Measurements on MgTa2O6 (P42/mnm) find a refractive index of 2.18 (along c, direct focusing in a polarizing microscope). We ran HSE06+BSE on trirutile-type MgTa2O6 and found that its binding energy Eb of the lowest-energy direct exciton is 0.448 eV and its 589 nm refractive index with excitonic contributions included is 2.320. When YInF6 in Fm-3m, No. 225 is calculated with HSE06+BSE, the binding energy Eb of the lowest-energy direct exciton is 2.388 eV, the optical gap (lowest bright exciton) is 6.344 eV and the 589 nm refractive index with excitonic contributions included is 1.482. We ran HSE06+BSE on KN3 in P4/mmm, No. 123 and found that its binding energy Eb of the lowest-energy direct exciton is 2.910 eV. When ScAlO3 in R-3, No. 148 is calculated with HSE06+BSE, the binding energy Eb of the lowest-energy direct exciton is 0.922 eV, the optical gap (lowest bright exciton) is 5.499 eV and the 589 nm refractive index with excitonic contributions included is 2.018. When MgO (Fm-3m) is measured, the exciton binding energy is 0.08 eV and the refractive index is 1.74 (at 589 nm). When MgO in Fm-3m is calculated with HSE06+BSE, the binding energy Eb of the lowest-energy direct exciton is 0.615 eV, the optical gap (lowest bright exciton) is 5.979 eV and the 589 nm refractive index with excitonic contributions included is 1.774. When Sr2K2AsPO8 in Amm2, No. 38 (in the Sr2Ag2AsPO8 lattice) is calculated with HSE06+BSE, the binding energy Eb of the lowest-energy direct exciton is 1.491 eV and the 589 nm refractive index with excitonic contributions included is 1.723. We ran G0W0+BSE on BaBO3 in P1 (at 4.5 GPa) and found that its binding energy Eb of the lowest-energy direct exciton is 2.947 eV and its 589 nm refractive index with excitonic contributions included is 1.806. When InNbO4 in P2/c is calculated with G0W0+BSE, the binding energy Eb of the lowest-energy direct exciton is 0.774 eV, the optical gap (lowest bright exciton) is 4.837 eV and the 589 nm refractive index with excitonic contributions included is 2.184.